At the r²SCAN level, Sr substituting for Ba (4-fold site) in Ba2Ge (Pnma) (6.25% Sr) shows a cell length a of 8.487 Å, a b of 5.416 Å, a unit-cell edge length c of 10.08 Å, a mean dopant–neighbour distance over the 4 closest atoms of 3.286 Å and a change in cell volume per atom of -0.822 %.

According to PBEsol, NbYO₄ (#4) has a theoretical E_g (direct) of 2.911 eV. Measurements on NbYO4 (C2/c) find an optical gap of 4.3 eV (luminescence excitation spectrum).

At the PBEsol level, the (11-20) surface of SnCdTe2 (R-3m) (4.4 Å film) shows an average nearest-neighbor distance of 2.819 Å, a film thickness measured between the outermost atomic centers of 2.501 Å and a min. internuclear distance of 2.793 Å.

According to PBE+D3(BJ), a neutral Cl-on-N antisite in HfNCl (Pmmn) (24-atom cell) has an average outward displacement of the defect's nearest neighbors of 0.049 Å and a maximum atomic displacement in the host lattice of 0.411 Å.

At the PBEsol level, Ni₃CoSi₈ (#221) shows a cell length a of 5.356 Å.

At the PBEsol level, the (100) surface of PdAu3 (I4/mmm) (4.1 Å film) shows a DOS within ~0.2 eV of E_F of 0.498 states/eV per atom.

According to BLYP, CsRbSnI6 (F-43m) has a cell volume per atom of 53.8 Å^3/atom.

According to LAK, the neutral germanium vacancy (site 3 of 7) in PbGe₇ (#156) (32-atom simulation cell, Pb-rich chemical potentials) (remark: doubtful: it includes the strain energy of another functional's geometry) has a defect formation energy of -0.36 eV.

At the HSE06@PBE level, SnPbO₃ (#161) shows a theoretical largest gap near E_F of 2.771 eV and a theoretical highest occupied to lowest unoccupied eigenvalue gap of 2.771 eV. In the lab, SnPbO3 (Fd-3m) shows a band gap of 2.8 eV (powder, UV-vis diffuse reflectance).

At the PBEsol level, Bi₂Fe₂Rb (#139) (remark: without LO-TO splitting) shows a top zone-centre optical mode of 236 cm-1.

According to LDA, nitrogen substituting for carbon (5-fold site) in Al₃InC₃ (#187) (with 4.76% nitrogen) has a DOS within ~0.4 eV of E_F of 0.238 states/eV per atom.

At the PET-OMat-S (machine-learned potential) level, the neutral nitrogen vacancy in Al₂Zr₄CN (#164) (32-atom cell, chemical potentials of the pure elements) shows a defect formation energy of 4.15 eV.

At the r2SCAN+rVV10 level, a 2D slab of WNbS₄ (#51) (number of layers: 1) shows a DOS within ~0.2 eV of E_F of 0.406 states/eV per atom.

At the HSEsol level, a 2D slab of CdI2-type MnI₂ (number of layers: 1) (remark: not the ground state) shows a magnetization M of 1.67 μB/atom.

According to PBE, a 2D slab of Ge₃S₅Se (remark: doubtful) has an electron affinity of 5.79 eV.

According to PBE, oxygen substituting for carbon (site 2 of 2) in Hf₄C₃N (#166) (substitution level 1/12) (remark: doubtful: it includes the strain energy of another functional's geometry) has a ΔE_sub of -3.34 eV.

According to revPBE, the (111) surface of Ti3Sn (Pm-3m) (7.2 Å film) has a WF of 3.73 eV.

At the LDA level, the (010) surface of CrFeTe2 (Imm2) (17.1 Å film) shows a DOS within ~0.2 eV of E_F of 1.001 states/eV per atom, a spin polarisation in the vicinity of the Fermi level of -26.47 % and a maximum site-projected spin moment of 3.581 μB.

According to r²SCAN, the (100) surface of ScLi (#129) (slab thickness = 6.4 Å) has a WF of 2.94 eV.

According to LDA, the (112̄0) surface of InKS₂ (#166) (slab thickness = 3.9 Å) has an electron affinity of 2.92 eV.

At the rev-vdW-DF2 level, the neutral sulfur vacancy in PtSSe (#12) (36-atom cell, chemical potentials of the pure elements) (remark: doubtful: it includes the strain energy of another functional's geometry) shows a defect formation energy of 2.45 eV.

At the PET-OMAD-S (machine-learned potential) level, the (112̄0) surface of ordered Hf₀.₅Zr₀.₅N (#187) (slab thickness = 9.4 Å) shows a surface energy σ of 2.52 J m-2.

At the HSE06@PBE level, the (11-20) surface of CdZnS2 (P3m1) (5.9 Å film) shows a theoretical E_g (direct) of 3.332 eV.

According to HSE06, a sheet of Tl2Ti2AsPSe10 (Cm) (1 layer) has a theoretical energy gap of 1.75 eV.

At the PBEsol level, a neutral Zn vacancy in LiZn3 (P63/mmc) (24-atom cell) (remark: doubtful) shows a DOS within ~0.4 eV of E_F of 0.256 states/eV per atom.

At the PBE0@PBE level, a 2D slab of GaIn₂Sb₃Te₉ (remark: doubtful) shows an electron affinity of 4.25 eV.

According to LDA, a 2D slab of MoSeTe (#186) (number of layers: 1) (remark: doubtful) has a m_e* of 0.61 m_e.

At the LDA level, B substituting for Si in SiO2 (I41/amd) (1 in 10) (remark: doubtful: it includes the strain energy of another functional's geometry) shows a ΔE_sub of 5.26 eV.

At the r²SCAN level, LaSbO4 (Cmc21) (remark: doubtful) shows a hole conductivity effective mass (directional harmonic mean) of 1.962 m_e.

At the r²SCAN level, the neutral lanthanum vacancy in NiLaSi (#109) (periodic cell with 30 atoms) (remark: doubtful: the average over energy may be far from the value at the Fermi level itself, and can even change the other way) shows a DOS within ~0.4 eV of E_F of 0.711 states/eV per atom.

At the PET-MAD-S 1.6 (machine-learned potential) level, InTl₂SbS₄ (#121) shows a formation energy of -0.36 eV per atom.

At the PBE+D3(BJ) level, a 2D slab of Sn₂TiS₆ (#12) (layer count 2) shows an energy of cleavage of 0.37 J m-2.